Simulation summary

| crystal | symmetry | case | method | remark | atomic volume [A^3/atom] | lab value |
|---|---|---|---|---|---|---|
| ordered TiSi0.75Ge0.25 | P2/m, monoclinic | - | PET-OMat-S (machine-learned potential) | - | 15.1 | - |
| PdMn | P4/mmm, tetragonal | - | r²SCAN | not the ground state | 15.0 | volume 14.84 Å³/atom (diffraction) |
| TiSi | Cmmm, orthorhombic | -1% uniaxial strain parallel to [001] | PET-OMAD-S (machine-learned potential) | - | 14.1 | - |
| MgTa2O6 | P4_2/mnm, tetragonal | 8 GPa | PBEsol | - | 11.0 | MgTa2O6 (P42/mnm) at ambient pressure: volume 11.38 Å³/atom (diffraction) |
| Na3ScF2Cl4 | I4/mmm, tetragonal | - | PET-MAD-S 1.6 (machine-learned potential) | - | 29.6 | - |
| Ga4Al2P3As3 | P3m1, trigonal | +1% uniaxial strain parallel to [11-20] | r²SCAN | - | 21.7 | - |
| La2Rh3Ni2B4 | Fmmm, orthorhombic | - | PBE | - | 13.8 | - |
| CuGaAl | Fmmm, orthorhombic | - | PBEsol | - | 14.7 | - |
| GaN | P63/mmc | - | GFN1-xTB (tight binding) | - | 11.3 | GaN (P63mc): volume 11.52 Å³/atom (diffraction) |
| Mg2Cu2S3Se | P3m1, trigonal | - | SevenNet-l3i5 (machine-learned potential) | - | 21.1 | - |
| CaCd2AsBi | P3m1, trigonal | - | LDA | - | 25.7 | - |
| LiBiBr4 | R-3m | - | PET-MAD-S 1.6+D3(BJ) (machine-learned potential) | - | 27.7 | - |